Simulation summary

Task: estimate the r²SCAN result for YCu4Si2 (yttrium copper silicide) [Cmmm, #65].
Answer: formation energy -0.4 eV atom⁻¹

Q: What does r²SCAN give for half-Heusler TiPtSn [F-43m]?
A: The formation energy is -0.9 eV atom⁻¹.

Q: What does r²SCAN give for KGaSb4 (potassium gallium antimonide) [Pnma, #62]?
A: The V/N is 34 Å^3/atom.

Q: What does r2SCANh give for CuCd2GaTe4 (copper cadmium gallium telluride) [I-4, #82]?
A: The calculated E_g is 1.3 eV.

Task: estimate the r²SCAN result for Fe3Ni4 [I4/mmm].
Answer: maximum on-site magnetic moment 2.96 Bohr magnetons, net magnetization 1.67 T, Fermi-level spin polarization magnitude 62 % and energy by which FM order is favored over the best competing order 43 meV per magnetic atom

Q: What does r²SCAN give for intermetallic HfTaFe4 [P-3m1, #164]?
A: The maximum on-site magnetic moment is 2.58 Bohr magnetons, the net magnetization is 1.10 T, the Fermi-level spin polarization magnitude is 31 % and the energy by which FM order is favored over the best competing order is 21 meV per magnetic atom.

Task: estimate the HSE06 result for trigonal Fe3B7O13I boracite.
Answer: calculated smallest direct band-gap energy E_g,dir 4.12 eV

Q: What does a hydrogen-like model (on r2SCAN+rVV10's band mass) give for Mg on As's site in GeAs4Te7 [P-3m1] (remark: a hydrogen-like estimate)?
A: The acceptor level above the VBM is 0.00 eV and the distance of the deepest charge transition level from the closer band edge is 0.00 eV.

Q: What does r2SCAN+rVV10 give for SrPbO2 (strontium lead oxide) [P21/m, #11]?
A: The exfoliation energy (E_exf) is 39.9 meV/Å^2.

Q: What does PBEsol give for Ga2BiSb (gallium bismuth antimonide) [I-42d, #122]?
A: The formation energy is 0.0 eV atom⁻¹.

Q: What does r2SCAN+rVV10 give for La3NbO4Br6 [P63/m, #176]?
A: The formation energy is -2.8 eV atom⁻¹.

Q: What does r2SCANh give for Ag4In3Sb(SeO4)8 [C2/m, #12]?
A: The V/N is 15 Å^3/atom.

Q: What does HSEsol give for pseudowollastonite-type strontium metasilicate?
A: The V/N is 15 Å^3/atom.
Experimentally, SrSiO3 (C2/c) has a volume of 14.87 Å³/atom (293 K, diffraction).

Task: estimate the r2SCAN+rVV10 result for the (331) surface of Ti3Cd3O (titanium cadmium oxide) [Fd-3m, #227] (remark: perhaps lowered by a distortion).
Answer: surface energy γ 1.2 J/m^2

Q: What does the study of a defect (r2SCAN, against HSE06's band edges) give for a Cu interstitial defect in polar orthorhombic zirconium dioxide?
A: The defect formation enthalpy at mid-gap E_F under the growth conditions most favourable to the defect is 3.08 eV and the Cu_i formation energy (E_F at midgap, elemental Cu reference) is 3.08 eV.

Task: estimate the HSE06 result for NaTlO (sodium thallium oxide) [C2/m, #12].
Answer: calculated smallest direct band-gap energy E_g,dir 1.80 eV and calculated band gap including spin-orbit coupling 1.26 eV

Q: What does r²SCAN give for Sc6OsO12 (scandium osmium oxide) [R-3, #148]?
A: The modulus of rigidity (G) is 77 GPa and the elastic modulus is 203 GPa.

Q: What does HSE06 give for CaIr2P2 [P3221]?
A: The calculated smallest direct band-gap energy E_g,dir is 0.75 eV and the calculated band gap including spin-orbit coupling is 0.59 eV.

Q: What does HSEsol give for Cu2MgSiSe4 [Pmn21, #31]?
A: The calculated smallest direct band-gap energy E_g,dir is 2.14 eV, the calculated band gap including spin-orbit coupling is 2.10 eV, the density ρ is 4.76 g/cm^3 and the decomposition energy (negative if stable) is -10 meV/atom.
In experiments on Cu2MgSiSe4 (Pmn21), the density is 4.676 g/cm³ (orthorhombic, single crystal, calculated from X-ray cell).

Task: estimate the an optimally tuned hybrid (PBE-based, with a spin-orbit correction) result for realgar (arsenic(II) sulfide) [P21/c, #14].
Answer: calculated difference between the minimum direct gap and the fundamental gap with the optimally tuned hybrid functional 0.21 eV

Q: What does r²SCAN give for ZrNbN2 (zirconium niobium nitride) [P63/mmc, #194]?
A: The incompressibility is 292 GPa.

Q: What does G0W0 from r2SCAN, before the exciton give for pyrochlore Y2Ti2O7 [Fd-3m]?
A: The calculated G0W0 band gap without excitonic effects is 4.81 eV.

Task: estimate the HSEsol result for Ag4Zn7BeIn4Te16 [I-4, #82].
Answer: formation energy -0.5 eV atom⁻¹

Task: estimate the r²SCAN result for naquite (iron monosilicide) (spin polarisation off).
Answer: calculated E_g 0.3 eV
In experiments on FeSi (P213), the band gap is 0.04 eV (approximate value, correlation-induced gap).

Q: What does r²SCAN give for HoFe4P2 (holmium iron phosphide) [P42/mnm, #136]?
A: The elongation of the equilibrium morphology is 1, the flatness of the Wulff construction is 1.06, the average surface energy γ_avg of the Wulff particle is 1.70 J/m^2, the formation energy E_f of 5 nm NPs is -0.473 eV atom⁻¹, the ECS sphericity is 0.95 and the area fraction of {001} facets in the Wulff shape is 4.5 %.

Task: estimate the r²SCAN result for the (010) surface of CuScSnS3 (copper scandium tin sulfide) [Cmc21, #36].
Answer: surface energy γ 0.2 J/m^2

Task: estimate the r²SCAN result for CuV2O6 [P-1] (remark: the magnetic order is undecided).
Answer: maximum on-site magnetic moment 0.65 Bohr magnetons, net magnetization 0.11 T and energy by which FM order is favored over the best competing order 0.0 meV per magnetic atom
In experiments on it, the ordered moment is 0.72 μB (for Cu, assuming one of two possible magnetic structures, extrapolated to 0 K, by neutron diffraction, on a powder).

Task: estimate the r²SCAN result for CdZn2O3 (cadmium zinc oxide) [Cmc21, #36].
Answer: density ρ 6.15 g/cm^3, decomposition energy (negative if stable) 25 meV/atom and cohesive energy of the solid 3.57 eV atom⁻¹

Q: What does r2SCAN+rVV10 give for La16Pd15ZnSb32 [I-42m]?
A: The modulus of rigidity (G) is 30 GPa and the elastic modulus is 78 GPa.

Task: estimate the r²SCAN result for Sr3FeN3 [P63/m].
Answer: incompressibility 61 GPa

Q: What does r²SCAN give for the (21-1) surface of Sc2Tc3Si4 (scandium technetium silicide) [P21/c, #14]?
A: The electron work function is 4.2 eV.

Task: estimate the r²SCAN result for intermetallic Y4RhAl [F-43m, #216].
Answer: formation energy -0.5 eV atom⁻¹